DFT results

Zr2TiSiO8 (I-4m2), -2% biaxial strain in the (001) plane
functional: rigid-ion Morse (force field)
volume: 11 Å³ per atom

RbAlO2 (Fd-3m), -1.5% biaxial strain in the (110) plane
functional: PET-OMAD-S (machine-learned potential)
volume: 16 Å³ per atom
observed: unstrained RbAlO2 (Fd-3m): volume = 15.47 Å³/atom (diffraction)

GdRu₂ intermetallic (Fd3̄m), (001) plane strained biaxially by -2.4%
functional: PET-OMat-S (machine-learned potential)
volume: 18 Å³ per atom

SnSi₄C₅ (I4̄m2), under 15 GPa pressure
functional: GGA-PBEsol
volume: 11 Å³ per atom